DFT results

## RbHS₃ in P2₁
r²SCAN+rVV10 results
theoretical band gap: 2.1 eV

## Sr₃VO₆ in Cmc2₁
derived from displacements and Berry phases for the dielectric response (r²SCAN) results
wavenumber of the lowest infrared-active vibration: 84 cm-1

## Ti₃InN(211) in Pm3̄m
r²SCAN results
surface energy σ: 2.0 J m⁻²

## Ag2Al2SeS3 in C2
the Bethe-Salpeter equation for an X-ray absorption spectrum (on r²SCAN's bands) results
remark: at one of S's 2 sites
BSE-calculated cross-section σ at the first peak of the sulfur K-edge NEXAFS spectrum: 0.30 Mb

## GaSeCl in Pnnm, carriers: electrons, per-atom: 0.02
r²SCAN results
superconducting critical temperature Tc with 0.02 added electrons per atom in r2SCAN: 0.5 K
superconducting critical temperature Tc at an electron doping of 0.02 per atom (anisotropic theory, r2SCAN): 0.7 K
r2SCAN λep at 0.02 e⁻/atom doping: 0.41
Allen-Dynes logarithmic average frequency ωln for n-type doping of 0.02 carriers per atom, calculated with r2SCAN: 11.1 meV

## TlIn₂GaTe₄ in I222
r²SCAN results
ΔEf: -0.4 eV atom⁻¹

## Ba2YGaTe5 in Cmc21
HSE06 results
theoretical minimum direct band gap: 1.08 eV
theoretical Eg^SOC: 0.82 eV
observed: band gap = 1.08 eV (powder, diffuse reflectance)

## Sr₂Zn₇Al in P4̄m2
r²SCAN results
plasma frequency anisotropy ωp,mid/ωp,max along the principal axes: 1
integrated solar absorptance A_sol of an optically flat surface: 30 %
luminous transmittance in daylight (200 nm film): 0.00 %
−ε1/ε2 at 555 nm: 0.99
reflectance R at λ = 555 nm: 71 %
polarization-dependent reflectance difference (555 nm): 1 points

## Y10In3Bi3 in P-62m
r²SCAN+rVV10 results
ΔEf: -0.8 eV atom⁻¹

## Ag3TiTe4 in P-43m
r²SCAN+rVV10, with independent particles results
365 nm k value of the film: 1.37
365 nm refractive index (RI) of the film: 2.47

## MnFeB2 in Amm2
r²SCAN results
bulk modulus K: 240 GPa

## BaZnF4 in Cmc21
r²SCAN+rVV10 results
maximum thickness-extensional electromechanical coupling k_t²: 5.8 %
maximum longitudinal piezoelectric strain coefficient: 10.77 pC/N
highest longitudinal piezoelectric stress constant: 0.68 C m⁻²
maximum effective transverse piezoelectric coefficient e31,f: 0.61 C m⁻²
piezoelectric voltage coefficient g33 along the direction of its maximum: 115.5 mV m/N
(e31,f²/ε)_max: 3.3 GPa

## Sr₃Ga₂O₆ in R3̄c
HSE06 results
atomic volume: 16 Å^3/atom

## Bi₁₂AlO₂₀(110) in I23
r²SCAN+rVV10 results
surface energy σ: 0.7 J m⁻²

## BiMn₂O₆ in P3̄1m
r²SCAN, for the best-conducting or the mean polarisation results
remark: above a zero of ε1 at 0.48 eV that is too damped to count
Epl of the lowest plasmon mode (best-conducting or average polarization): 10.13 eV

## Mg4PdCu in I422
r²SCAN results
transport spin polarisation Pt (negative for minority spin): 0.00 %
ωp,min over all directions: 6.18 eV
plasma frequency maximized over polarization directions: 6.96 eV
resistivity scaling figure of merit ρ0 × λ: 10.7 10⁻¹⁶ Ω m²
resistivity times electron mean free path along the axis where the product is smallest: 10.3 10⁻¹⁶ Ω m²
worst-axis ρλ product: 11.4 10⁻¹⁶ Ω m²

## YRh₂Zn₃ in P6/mmm
r²SCAN, from the optical spectrum results
Drude plasma frequency: 4.86 eV

## RuPt₇ in Fm3̄m
r²SCAN results
crystal density: 19.91 g/cm3
signed distance to the hull of all other phases (positive above): 33 meV atom⁻¹
electronic DOS g(EF): 1.50 per eV per atom

## Sc2TiN3 in I4/mmm
anisotropic Eliashberg theory in PBEsol results
Tc (aniso. Eliashberg): 6.3 K

## Ba₂ThSe₄ in Pbam
r²SCAN+rVV10 results
bulk modulus K: 43 GPa

## SrLaMgRuO₆ in P2₁
HSE06, on the structure from r²SCAN results
ion-clamped dielectric constant: 4.81

## MgSnAsP in I2₁2₁2₁
r²SCAN results
lattice thermal conductivity along the most conductive direction at 300 K (BTE, r2SCAN): 13.89 W/m-K

## chalcopyrite copper aluminum ditelluride, temperature: 900, bands: hse06, carriers: electrons, doping: 19
r²SCAN's bands fitted to HSE06's (with spin-orbit coupling) results
Eg used (HSE06+SOC): 2.02 eV

## TiC in Pm-3m
G₀W₀@r²SCAN results
G0W0 quasiparticle lifetime of electrons 2 eV above the Fermi level: 5.0 fs
G0W0 electron inelastic scattering length at 2 eV: 2.2 nm
G0W0 electron inelastic scattering length at 5 eV: 0.5 nm
hot-hole lifetime at 2 eV (G0W0): 3.0 fs
G0W0 hole inelastic mean free path at 2 eV: 1.83 nm

## ScHfSn(213̄0) in P6₃/mmc
GGA-PBEsol results
E_vac − EF: 3.8 eV

## Hf₄CdC₃ in P6₃/mmc
r²SCAN results
modulus of rigidity: 111 GPa
Young's modulus (Y): 271 GPa

## V₈GaC₄ in C2/m
r²SCAN results
ρph(300 K) along the most conductive axis: 67.43 uOhm cm

## Hf₃Sn in I4/mmm
r²SCAN results
atomic volume: 22 Å^3/atom

## Zr₂Co in I4/mcm
r²SCAN results
maximum atomic magnetic moment μ_max: 0.87 Bohr magnetons
magnetization: 0.00 T
spin polarization ratio at the Fermi energy (absolute value): 0.00 %
energy by which FM order is favored over the best competing order: -20 meV per magnetic atom

## LuCuO₃(100) in Pnma
r²SCAN+U+rVV10 results
ionization potential: 6.4 eV

## PtSeO₄ in P4₂/m
Boltzmann equation in the hybrid HSE06 results
relative coherence contribution to the lattice thermal conductivity at 300 K (BTE, HSE06): 1.23 %
κL,max/κL,min at 300 K (HSE06, BTE): 1.13
κL along the lowest-κ direction at 300 K (HSE06, BTE): 14.83 W/m-K
mean fractional phonon linewidth ⟨Γ/ω⟩ at T = 300 K from HSE06: 1.3 %
directionally averaged HSE06 κL at 300 K: 15.46 W/m-K

## ditungsten carbide (W₂C) in Pbcn, (102) facet
r²SCAN results
E_vac − EF: 4.8 eV
observed: W2C (phase not stated): work function = 4.58 eV (thermionic emission)